First-principles data

epsilon-H₂Ti(101) surface, 5.1 Å thick film by LDA (VWN) -> calculated electronic band gap 0.0 eV [expt.: bulk H2Ti (phase not stated): band gap 0 eV (a metal, no gap)]
KLi₂PS₄(100) surface in I4̄2m, 16.3 Å thick film by GLLB-SC -> calculated electronic band gap 4.4 eV
Ag₄BrCl₄Cs₂I in Pm by r²SCAN -> calculated electronic band gap 2.6 eV
InN₃ScY in Imm2 by HSEsol -> calculated electronic band gap 2.2 eV
1T-HfSe₂ in P3̄m1, 2D form, thickness 1 layer by LDA -> calculated electronic band gap 0.6 eV [expt.: bulk HfSe2 (CdI2-type layered hexagonal, P-3m1): band gap 1.22 eV (single crystal, 300 K, optical absorption)]
cubic BaSnO3 in Pm-3m by PBE -> calculated electronic band gap 0.8 eV [expt.: band gap 3.1 eV (perovskite)]
Na3As-type Na₃Sb(0001) surface, 19.1 Å thick film by PBEsol -> calculated electronic band gap 0.5 eV [expt.: Na3Sb (hexagonal, P63/mmc): band gap 1.1 eV (n-type photocathode)]
Cd₆S₅Te in P1 by r²SCAN -> calculated electronic band gap 0.9 eV
Al₃Zn₂(001) surface in Immm, 7.1 Å thick film by PBEsol -> calculated electronic band gap 0.0 eV
TiTaO4 in Cmmm by RPBE -> calculated electronic band gap 0.0 eV
AgIn(112̄0) surface in P6̄m2, 6.3 Å thick film by PBEsol -> calculated electronic band gap 0.0 eV
Al₂AsP(112̄0) surface in R3m, 3.9 Å thick film by r²SCAN -> calculated electronic band gap 2.4 eV
α-quartz O₂Si(0001) surface in P3₁21, 12.7 Å thick film by HSE06 -> calculated electronic band gap 5.4 eV [expt.: bulk O2Si (quartz, P3121): band gap 9.0 eV (approximate)]
HfSSe in P3m1, 2D form, thickness of 5 layers by MS2 -> calculated electronic band gap 0.7 eV
CdMgS₄Zn₂ in R3m by HSE06 -> calculated electronic band gap 2.9 eV
BiIn(001) surface in P4/nmm, 9.8 Å thick film by LDA -> calculated electronic band gap 0.0 eV
BeZnO2 in I-42d, (110) surface, 9.0 Å film by HSE06@PBE -> calculated electronic band gap 4.6 eV
ReS₄Ta in Pm, 2D form, thickness of 3 layers by HSEsol -> calculated electronic band gap 1.2 eV
cubic spinel In₂O₄Zn by HSE06@PBE -> calculated electronic band gap 2.9 eV
Hg₂O₄Si in Fddd, 2D form, thickness 1 layer by HSE06@PBE -> calculated electronic band gap 4.5 eV
ClLi(112̄0) surface in P6₃mc, 13.7 Å thick film by r²SCAN -> calculated electronic band gap 6.6 eV [expt.: bulk ClLi (NaCl structure, Fm-3m): band gap 9.4 eV]
CdMg₃STe₃ in Pmm2 by PBEsol -> calculated electronic band gap 1.3 eV
alpha-CTa₂(101̄0) surface in P3̄m1, 16.1 Å thick film by PBEsol -> calculated electronic band gap 0.0 eV [expt.: bulk CTa2 (P-3m1): band gap 0 eV (a metal, no gap)]
GeSi₅(010) surface in Imm2, film thickness: 5.8 Å, termination: H by HSE06@PBE -> calculated electronic band gap 2.1 eV
B31 GeRh(001) surface, 9.7 Å thick film by PW91 -> calculated electronic band gap 0.0 eV [expt.: bulk GeRh (B31 (MnP type), Pnma): band gap 0 eV (a metal, no gap)]
β-N₄Si₃(0001) surface, 4.4 Å thick film by PBE+D3(BJ) -> calculated electronic band gap 1.2 eV [expt.: bulk N4Si3 (amorphous): band gap 5.0 eV (298 K)]
CdSSeTe₂Zn₃ in Cm by PBE0@PBE -> calculated electronic band gap 2.1 eV
zinc-blende GeSi(110) surface, film thickness: 5.9 Å, termination: H by PBE0@PBE -> calculated electronic band gap 2.8 eV [expt.: Si0.5Ge0.5 (alloy, amorphous): optical gap 1.43 eV (film, hydrogenated a-Si,Ge:H, about 50 at.% Ge, magnetron sputtered, Tauc plot)]
Hf₃S₅Se in R3, 2D form, thickness 1 layer by r²SCAN+D3(BJ) -> calculated electronic band gap 1.5 eV [expt.: bulk Hf3S5Se (alloy, P-3m1): band gap 1.73 eV (300 K, optical absorption edge)]
LaAuAl3 in I4mm, (100) surface, 4.4 Å film by PBE -> calculated electronic band gap 0.0 eV [expt.: bulk LaAuAl3 (I4mm): band gap 0 eV (a metal, no gap)]
LiI in P63mc, (10-10) surface, 4.0 Å film by HSE06 -> calculated electronic band gap 5.7 eV [expt.: LiI (P63mc): optical gap 6.12 eV (film, exciton spectrum)]
AgIn₂Li₂ in R3m by revPBE -> calculated electronic band gap 0.0 eV